When Ta2Rh2CuAu (space group #99) (1 + 1 superlattice) is calculated with r²SCAN, the computed band gap is 0.00 eV.
We ran PBEsol+DMFT on Pt2Co3Cu3 (space group #166) (2 + 2 superlattice) and found that its max. long-lived d moment (PM state) is 1.098 μB, its largest instantaneous d-shell moment m_inst is 1.715 μB and its ratio of the quasiparticle effective mass to the band mass is 2.578.
When tetragonal Mo2B (space group #140) is calculated with PBEsol, the formation energy from the elements is -0.36 eV per atom. In the lab, it shows a formation enthalpy of -25.5 kcal/mol (298 K).
We ran PET-OMat-S (machine-learned potential) on TaCoMo (space group #115) (2 + 2 superlattice) and found that its atomic volume is 15.0 Å³/atom.
When LuGe (space group #63) is calculated with SevenNet-0 (machine-learned potential), the formation energy from the elements is -0.84 eV per atom.
When Ba2SbSnAs (space group #11) is calculated with PBEsol, the formation energy from the elements is -0.83 eV per atom.
When AlB2-type HfB2 is calculated with HSE06, the DOS within ~0.4 eV of EF is 0.087 states/eV per atom, the GH is 261.5 GPa, the VRH Young's modulus is 588.3 GPa, the C11 is 634.4 GPa, the C12 is 67.02 GPa and the C13 is 119.1 GPa. Measurements on it find a shear modulus of 223 GPa (ceramic) and a Young's modulus of 497 GPa (polycrystal).
We ran MVS on CeAuGe (space group P63mc) and found that its DOS within ~0.4 eV of EF is 0.736 states/eV per atom and its spin polarisation in the vicinity of the Fermi level is 70.97 %.
We ran BEEF-vdW on Co2TeSeS2 (space group #4) (2 + 2 superlattice) (remark: doubtful: the cells may be in different spin or electronic states, so their differences needn't come from the stated change) and found that its formation energy from the elements is -0.22 eV per atom.
When RhAl2Cu2 (space group P4/n) (2 + 2 superlattice) is calculated with PBEsol, the formation energy from the elements is -0.41 eV per atom.
When InBAl4P2Sb4 (space group #25) (2 + 2 superlattice) is calculated with PBEsol, the atomic volume is 24.8 Å³/atom.
When NaCuMnSe2 (space group P3m1) is calculated with r²SCAN, the highest spin magnetic moment among all atomic sites is 4.339 μB.
When PdAgAuSe (space group #12) (2 + 2 superlattice) is calculated with SCAN+rVV10 (remark: doubtful: it includes the strain energy of another functional's geometry), the formation energy from the elements is -0.05 eV per atom.
We ran AM05 on LiHg2InSe2S2 (space group #81) (2 + 2 superlattice) (remark: doubtful: it includes the strain energy of another functional's geometry) and found that its formation energy from the elements is -0.60 eV per atom.
When W2HfVS8 (space group #25) (1 + 1 superlattice) is calculated with LDA, the DOS within ~0.4 eV of EF is 0.523 states/eV per atom.
We ran rev-vdW-DF2 on Ga2AlInSe2S2 (space group P3m1) (1 + 1 superlattice) and found that its computed band gap is 0.92 eV.
When SrAlBi2 (space group #123) is calculated with mTASK, the computed band gap is 0.00 eV.
We ran PBEsol on Ca2LiCdGa6 (space group P-4m2) (1 + 1 superlattice) and found that its ΘD (elastic) is 305.1 K.
When Fe3Co3Ni2 (space group #10) (1 + 1 superlattice) is calculated with LAK (remark: doubtful: it includes the strain energy of another functional's geometry), the formation energy from the elements is 0.04 eV per atom.
When CdZn5Se3S3 (space group R3) (2 + 2 superlattice) is calculated with PET-OMAD-S (machine-learned potential), the atomic volume is 21.6 Å³/atom.
When CsLaCdS3 (space group #63) is calculated with SOGGA, the me* is 0.32 m_e.
When Pd2AlGa (space group #123) (1 + 1 superlattice) is calculated with HSE06, the computed band gap is 0.00 eV.
When Pd3CuAgSb (space group #47) (1 + 1 superlattice) is calculated with PBEsol, the atomic volume is 15.4 Å³/atom.
When Cs2SnGeI6 (space group #225) (1 + 1 superlattice) is calculated with PBEsol, the formation energy from the elements is -1.09 eV per atom.